{"formula": "ZnO", "case": "(110) film, about 9 Å thick, with Mg for the outermost Zn", "xc": "DFT (LDA)", "EA [eV]": 3.79}
{"formula": "β-GaS", "sg": "P63/mmc, No. 194", "case": "Vac_{Ga}^{×} defect, periodic cell with 32 atoms", "xc": "DFT (LDA)", "remark": "doubtful: the moment doesn't fit the electron count, so bands are partly filled on this k-mesh", "net spin magnetic moment per cell [μB]": 0.815, "highest spin magnetic moment among all atomic sites [μB]": 0.078}
{"formula": "Al4HfZrC5", "sg": "Cm", "case": "Sn substituting for Al (site 2 of 4), 1 in 12", "xc": "RPBE", "remark": "doubtful: it includes the strain energy of another functional's geometry", "substitution energy E_sub [eV]": 2.25}
{"formula": "MnGe(001) surface", "sg": "P213, No. 198", "case": "slab thickness = 9.5 Å", "xc": "DFT (LDA)", "computed band gap E_g [eV]": 0.00, "expt.": "bulk MnGe (P213): band gap 0 eV (a metal, no gap)"}
{"formula": "IrCoSi2", "sg": "P21", "xc": "SevenNet-0 (machine-learned potential)", "volume per atom [Å3/atom]": 12.4}
{"formula": "Hf2CS", "sg": "R-3m, No. 166", "case": "H_{i}^{×} defect, periodic cell with 28 atoms", "xc": "DFT-PBE", "maximum host-atom displacement [Å]": 0.269}
{"formula": "NbW2Si6(001) surface", "sg": "C2/m, No. 12", "case": "slab thickness = 9.0 Å", "xc": "MACE-MPA-0 (machine-learned potential)", "surface formation energy [J m-2]": 2.48}
{"formula": "WGeSi", "sg": "I4mm", "case": "(110) surface, 9.3 Å film", "xc": "DFT-PBE", "surface formation energy [J m-2]": 1.92}